Q: What does r²SCAN, with independent particles give for gadolinium monobismuthide (P4/mmm)?
A: The optical constant k of the film at 365 nm is 2.37 and the refractive index n of the film at 365 nm is 2.75.

Q: What does r²SCAN give for hexagonal Mn$_{3}$Ge?
A: The flat-surface solar absorptance is 45 %, the T$_{vis}$ (daylight, 10 nm thick film) is 25.2 %, the −ε′/ε″ (555 nm) is 0.00 and the reflectance R at λ = 555 nm is 49 %.

Task: estimate the Boltzmann equation in r²SCAN result for CdWN$_{2}$ (P6$_{3}$/mmc).
Answer: coherence fraction κ$_{C}$/(κ$_{P}$ + κ$_{C}$) at 300 K from r2SCAN BTE calculations 0.77 % and r2SCAN BTE mode-averaged phonon linewidth normalized by frequency at 300 K 1.16 %

Q: What does HISS give for Ga2TeS2 (I41md)?
A: The band gap calculated with HISS is 3.38 eV and the computed excess of the smallest direct bandgap over the fundamental bandgap at the HISS level is 0.14 eV.

Q: What does r²SCAN give for Cr$_{5}$B$_{6}$ (Cmmm)?
A: The magnetization M is 0.00 Bohr magnetons per atom.

Q: What does r²SCAN+U give for Zn3MnFe8O16 (P-4m2)?
A: The enthalpy of formation is -1.74 eV per atom.

Task: estimate the r²SCAN result for Ti4N5 (I4/m).
Answer: relative spread of the superconducting gap Δ$_{k}$ across the Fermi surface in r2SCAN 116 %, coherence length ξ of the defect-free superconductor calculated with the r2SCAN functional 23 nm, defect-free London length λ$_{L}$ with the r2SCAN functional 78 nm, electron–phonon coupling constant times mean square phonon energy in r2SCAN 1191 meV² and logarithmic average phonon frequency ω$_{log}$ in r2SCAN 21.0 meV

Q: What does HSE06 give for LaRhO3 (Pnma) (temperature: 300)?
A: The κ$_{L}$ along the highest-κ$_{L}$ direction (BTE, HSE06, 300 K) is 6.76 W/(m K), the average isotopically pure lattice thermal conductivity at 300 K (BTE, HSE06) is 6.28 W/(m K), the 4-phonon scattering normalised by total scattering for heat-transporting modes at 300 K (phonon Boltzmann equation, HSE06 hybrid DFT) is 6.7 %, the phonon MFP at 50% of cumulative κ$_{L}$ at 300 K from the HSE06 Boltzmann transport equation is 32.7 nm, the κ$_{L}$ along a at 300 K (HSE06, BTE) is 6.22 W/(m K) and the phononic thermal conductivity κ$_{ph}$ parallel to the crystallographic b axis at 300 K from the BTE at the HSE06 level is 5.80 W/(m K).
In the lab, it shows a thermal conductivity of 1.5 W/(m K) (GdFeO3 type, polycrystal, 300 K).

Q: What does HSE06, intrinsic part, bands filled at 300 K give for Bi$_{2}$Se (P-3m1)?
A: The intrinsic spin Hall conductivity calculated with HSE06 is 252 ħ/e S/cm and the HSE06 intrinsic SHC for a spin current polarized along its flow direction is 100 ħ/e S/cm.

Q: What does r²SCAN's bands fitted to HSE06's (with spin-orbit coupling) give for Cu$_{2}$GaBS$_{4}$ (I-4)?
A: The bandgap of the input band structure (HSE06 with SOC) is 3.05 eV.

Q: What does r²SCAN give for Tl$_{2}$SnO$_{3}$ (Pnma)?
A: The density is 7.27 g/cm3, the formation energy ΔE$_{cp}$ relative to the most competing phases is 73 meV per atom and the cohesive energy per atom is 3.88 eV per atom.

Q: What does r²SCAN, with independent particles give for YCu$_{2}$Sn$_{2}$ (P4/nmm)?
A: The optical constant k of the film at 193 nm is 2.17 and the refractive index n of the film at 193 nm is 1.12.

Q: What does evGW0 give for Mo$_{2}$SeS$_{3}$ (P2$_{1}$/m)?
A: The computed band gap is 1.34 eV.
When Mo2SeS3 (alloy, P63/mmc) is measured, the optical gap is 1.79 eV (1 layer, photoluminescence).

Task: estimate the Boltzmann equation in the hybrid HSE06, with Y's mass set to 27 result for Y$_{2}$HfO$_{5}$ (Cmcm) (temperature: 300, grain: 20, mass of: Y, mass: 27.0).
Answer: direction-averaged lattice thermal conductivity κ$_{lat}$ at 300 K from the HSE06 phonon BTE with one element's atomic mass altered 11.40 W/(m K), maximum directional κ$_{lat}$ at T = 300 K from the phonon BTE with HSE06 force constants and an artificial mass for one element 13.40 W/(m K), smallest eigenvalue of κ$_{lat}$ (HSE06, phonon BTE, T = 300 K, one element's mass altered) 8.22 W/(m K), ratio of maximum to minimum directional lattice thermal conductivity at 300 K from the Boltzmann transport equation with HSE06 and a modified atomic mass for one element 1.63, average isotopically pure lattice thermal conductivity at 300 K (BTE, HSE06, atomic mass of one element changed) 11.44 W/(m K) and HSE06-BTE average phonon linewidth normalized by frequency at 300 K with mass substitution on one element 1.49 %

Task: estimate the strained cells' stresses (r²SCAN+rVV10) result for Ca$_{2}$ZnP$_{2}$ (Cmc2$_{1}$).
Answer: longitudinal elastic constant supplied to AMSET 113 GPa

Q: What does r²SCANh give for AcBiO$_{3}$ (P2$_{1}$/c)?
A: The high-frequency dielectric constant ε$_{∞}$ is 4.99, the lowest Γ-point optical vibrational wavenumber is -73 cm^-1 and the highest zone-centre vibrational frequency including the LO shift is 610 cm^-1.

Q: What does HSE06 give for BiInTe$_{2}$ (R-3m) (remark: without scattering by electrons)?
A: The κ$_{L}$ along a at 300 K (HSE06, BTE) is 1.05 W/(m K), the phononic thermal conductivity κ$_{ph}$ parallel to the crystallographic b axis at 300 K from the BTE at the HSE06 level is 1.05 W/(m K), the lattice thermal cond. κ$_{latt}$ ∥ c (T = 300 K, HSE06, Boltzmann eq.) is 0.75 W/(m K), the average isotopically pure lattice thermal conductivity at 300 K (BTE, HSE06) is 0.95 W/(m K) and the κ$_{L}$ along the highest-κ$_{L}$ direction (BTE, HSE06, 300 K) is 1.05 W/(m K).

Task: estimate the r²SCAN result for Na2MgTe2 (Ibam).
Answer: ε$_{elec}$ from r2SCAN 4.61

Task: estimate the r²SCAN+rVV10 result for NbSeSCl$_{2}$ (C2/m).
Answer: enthalpy of formation -1.22 eV per atom

Task: estimate the HSE06 result for Zn$_{2}$SnGeN$_{4}$ (Pc) (temperature: 300).
Answer: κ$_{L}$ along the highest-κ$_{L}$ direction (BTE, HSE06, 300 K) 48.28 W/(m K), average isotopically pure lattice thermal conductivity at 300 K (BTE, HSE06) 48.12 W/(m K), 4-phonon scattering normalised by total scattering for heat-transporting modes at 300 K (phonon Boltzmann equation, HSE06 hybrid DFT) 3.6 %, phonon MFP at 50% of cumulative κ$_{L}$ at 300 K from the HSE06 Boltzmann transport equation 410.9 nm, κ$_{L}$ along a at 300 K (HSE06, BTE) 43.73 W/(m K) and phononic thermal conductivity κ$_{ph}$ parallel to the crystallographic b axis at 300 K from the BTE at the HSE06 level 43.56 W/(m K)

Q: What does r²SCAN+rVV10 give for Bi$_{3}$AsTe$_{2}$ (C2/c)?
A: The G is 14 GPa and the Young's modulus of elasticity is 38 GPa.

Q: What does strained cells' stresses (r²SCAN+rVV10) give for Mg2Cd3TeS4 (I-4m2)?
A: The longitudinal elastic constant supplied to AMSET is 78 GPa.

Q: What does HSE06 give for In2Ti2O7 (Fd-3m)?
A: The magnetization M is 0.00 Bohr magnetons per atom.

Q: What does G₀W₀@r²SCAN give for CaPd$_{2}$Si (Pnma)?
A: The G0W0 electron lifetime at 2 eV is 7.9 fs, the hot-electron inelastic mean free path at 2 eV calculated with G0W0 is 3.0 nm, the hot-electron inelastic mean free path at 5 eV calculated with G0W0 is 0.7 nm, the quasihole lifetime at 2 eV from one-shot GW is 9.0 fs and the inelastic mean free path (IMFP) of 2 eV holes from G₀W₀ is 1.3 nm.